Computed values

With DFT-PBEsol, we obtain for the Zn<sub>Ga</sub> defect (site 1 of 2) in Al<sub>2</sub>As<sub>5</sub>Ga<sub>2</sub>In in #8 (1 of 6 replaced) a lattice constant a of 7.043 Å, a lattice constant b of 4.071 Å, a lattice constant c of 16.73 Å, a mean distance from the doped site to its 4 nearest neighbours of 2.449 Å and a change in volume per atom of -0.367 %.
With DFT-PBEsol, we obtain for TaNb5N6 in P-6 a density of 9.023 g/cm³, a mean distance to the nearest neighbour of 2.072 Å, a lattice constant a of 5.182 Å, a lattice constant c of 5.772 Å, a mean distance from Ta to its 3 nearest neighbours of 2.147 Å and a mean distance from Nb to its 3 nearest neighbours of 2.105 Å.
With PBE+D3(BJ), we obtain for a neutral Li interstitial in Al2AsP in P3m1 (36-atom cell, from the pure elements) (remark: doubtful: it includes the strain energy of another functional's geometry) a defect formation energy of 0.46 eV.
With DFT-PBEsol, we obtain for the B<sub>2</sub>FeMn(100) surface in #31 (5.9-Å-thick slab) a net moment of 0.79 μB per atom.
Calculations on the fcc zirconium(001) surface (4.5-Å-thick slab) with DFT-r2SCAN yield a surface energy of 1.35 J/m². In experiments on Zr (α (hcp), P63/mmc), the mean surface energy is 1.9 J/m².
Calculations on the P<sub>O</sub> defect (4-fold site) in hexagonal lanthanum oxide in #164 (P doping level: 16.7%) with DFT-PBE yield a lattice constant a of 3.977 Å, a lattice constant c of 7.108 Å, a mean distance from the doped site to its 4 nearest neighbours of 3.011 Å and a change in volume per atom of 17.00 %.
With vdW-DF, we obtain for the neutral V<sub>Se</sub> defect (site 2 of 3) in Mo<sub>4</sub>S<sub>3</sub>Se<sub>3</sub>Te<sub>2</sub> in #6 (24-atom cell, chemical potentials of the pure elements) (remark: doubtful: it includes the strain energy of another functional's geometry) a defect formation energy of 2.35 eV.
With DFT-PBE, we obtain for beta-FeB in Pnma a net moment of 0.61 μB per atom. Experiment gives FeB (Pnma) a saturation moment per atom of 0.55 μB (beta-FeB type, 4 K, magnetometry).
Calculations on RhCoNiAl3 in Immm with DFT-r2SCAN yield a calculated band gap of 0.00 eV.
With DFT-PBEsol, we obtain for the Al<sub>3</sub>As<sub>4</sub>Ga(11-20) surface in #164 (3.7-Å-thick slab) a surface energy of 0.36 J/m².
Calculations on the F<sub>6</sub>GeKRb(11-20) surface in #156 (11.7-Å-thick slab) with HSE06@PBE yield an electron affinity of 2.11 eV.
Calculations on K<sub>4</sub>MnTe<sub>4</sub>Zn in #23 with BLYP (remark: doubtful: it includes the strain energy of another functional's geometry) yield an energy of mixing from K2MnTe2 and K2ZnTe2 in the C2/c structure of -5.224 meV/atom.
Calculations on the zirconium nitride(10-10) surface in #194 (5.5-Å-thick slab) with PET-OMat-S (machine-learned potential) yield a surface energy of 1.52 J/m².
With RPBE, we obtain for the AuZn(10-10) surface in #194 (10.2-Å-thick slab) a work function of 4.00 eV.
With DFT-PBE, we obtain for a freestanding sheet of HfS<sub>6</sub>Se<sub>2</sub>Sn<sub>3</sub> an ionization potential of 6.37 eV.
With MACE-MPA-0+D3(BJ) (machine-learned potential), we obtain for AlInO<sub>3</sub> in #161 a bulk modulus of 173 GPa.
Calculations on rock-salt lead telluride in #225 with TPSS yield a calculated band gap of 0.75 eV. In the lab, it shows a band gap of 0.29 eV (NaCl type, at L).
With HSE06@PBE, we obtain for InSi2NbO8 in I-4m2 a calculated band gap of 5.11 eV.
With DFT-PBEsol, we obtain for the (11-20) surface of 1T-NiTe2 in P-3m1 (9.6 Å film) a mean distance to the nearest neighbour of 2.474 Å, a distance between the film's outermost nuclei of 7.720 Å and a shortest distance between two atoms of 2.446 Å.
With DFT-PBE, we obtain for a sheet of HfZrSeS3O2 (under -2% of biaxial strain in its plane) (remark: doubtful) an electron affinity of 4.11 eV.
With DFT-PBEsol, we obtain for spinel Ge<sub>2</sub>N<sub>4</sub>Si a density of 5.789 g/cm³, a mean distance to the nearest neighbour of 1.853 Å, a lattice constant a of 8.074 Å, a mean distance from Ge to its 4 nearest neighbours of 1.990 Å and a mean distance from Si to its 4 nearest neighbours of 1.799 Å.
With DFT-r2SCAN, we obtain for Al<sub>3</sub>In<sub>3</sub>O<sub>12</sub>W in #146 a mean electron mass of 0.37 electron masses.
Calculations on Ge<sub>2</sub>Si<sub>5</sub> in #8 with GFN1-xTB (tight binding) yield a calculated widest gap near the Fermi level of 0.425 eV and a calculated gap between filled and empty levels of 0.425 eV.
Calculations on the N<sub>C</sub> defect in C<sub>2</sub>Cu<sub>2</sub>MgZr in #123 (N doping level: 25%) with MS2 yield a density of states within about 0.4 eV of the Fermi level of 0.406 states/eV per atom.